Simulation summary

With HSE06, we obtain for B2Al4P5As in P3m1 (+1.5% biaxial strain in the (0001) plane) a computed lowest direct band-gap energy E_dir of 1.366 eV, a total energy per atom referenced to zero strain of 4.942 meV per atom and a direction-averaged in-plane stress σ_ip (positive for tension) of 2.887 GPa.
Calculations on WRuO4 in I41md with HSE12s yield a computed lowest direct band-gap energy E_dir of 1.639 eV.
Measurements on SnI2 (layered 2H-PbI2 type (1T) monolayer, P-3m1) find a band gap of 2.9 eV (monolayer, film, scanning tunnelling spectroscopy). With GW (G0W0@PBEsol), we obtain for SnI2 in P3m1 a computed lowest direct band-gap energy E_dir of 2.549 eV.
With HSE06, we obtain for HgLaMg2P3 in P63/mmc (-1.2% uniaxial strain along [11-20]) a computed lowest direct band-gap energy E_dir of 0.577 eV, a total energy per atom referenced to zero strain of 1.649 meV per atom and a stress along the uniaxial loading direction (positive for tension) of -1.903 GPa.
In the lab, unstrained HfO2 (phase not stated) shows a smallest direct gap of 5.9 eV. Calculations on ferroelectric orthorhombic HfO2 (-1.5% uniaxial strain along [001]) with GLLB-SC yield a computed lowest direct band-gap energy E_dir of 7.814 eV.
Calculations on half-Heusler YPdSb in F-43m with HSE06 yield a computed lowest direct band-gap energy E_dir of 1.389 eV.
Calculations on Al2GaIn2Sb5 in Imm2 with PBEsol yield a computed lowest direct band-gap energy E_dir of 0.290 eV.
With B3PW91, we obtain for TaRuAs in F-43m (+3% biaxial strain in the (111) plane, other dimensions held) a computed lowest direct band-gap energy E_dir of 1.463 eV.
With PBEsol, we obtain for K4H2ClBr in P2/m (at 2 GPa) a computed lowest direct band-gap energy E_dir of 3.866 eV.
Calculations on GeHfN2O in Cm with LAK yield a computed lowest direct band-gap energy E_dir of 2.682 eV.
With HSE06, we obtain for Sr3SeTe2 in P-3m1 (on the lattice of Ba3SeTe2) a computed lowest direct band-gap energy E_dir of 2.768 eV.
With PBEsol+D3(BJ), we obtain for ordered Mg0.75Zn0.25O in P-6m2 (-0.75% biaxial strain in the (0001) plane) a computed lowest direct band-gap energy E_dir of 2.695 eV.